Simulation summary

| Crystal | Space group | System | experiment | Theory | Workfunction [eV] |
|---|---|---|---|---|---|
| Pd4YSi2 | Pnma | (210)-oriented surface | - | r2SCAN | 3.62 |
| InAg6Li12 | R-3 | (32-51)-oriented surface | - | r2SCAN | 3.55 |
| ordered ScGa0.5Al0.5 | Fm-3m | (110)-oriented surface | - | PBEsol | 3.77 |
| TiZrGe | P4/nmm | (001)-oriented surface | - | r2SCAN | 3.19 |
| RuCoNb | Imma | (121)-oriented surface | - | r2SCAN | 4.24 |
| Cd | Fm-3m | (100)-oriented surface | Cd (P63/mmc): work function 4.08 eV | r2SCAN | 3.88 |
| BiSc2Te | Pbcm | (211)-oriented surface | - | PBEsol | 2.98 |
| Ga2Pd3Y | P63/mmc | (0001)-oriented surface | - | r2SCAN | 4.44 |
| InIr2Tb2 | C2/c | (101)-oriented surface | - | r2SCAN | 3.68 |
| Zr5N2 | C2/c | (111)-oriented surface | - | r2SCAN | 3.33 |
| AuPd6Fe | P4/mmm | (113)-oriented surface | - | r2SCAN | 4.96 |
| Re2Al | I4/mmm | (105) surface | - | PBEsol | 4.63 |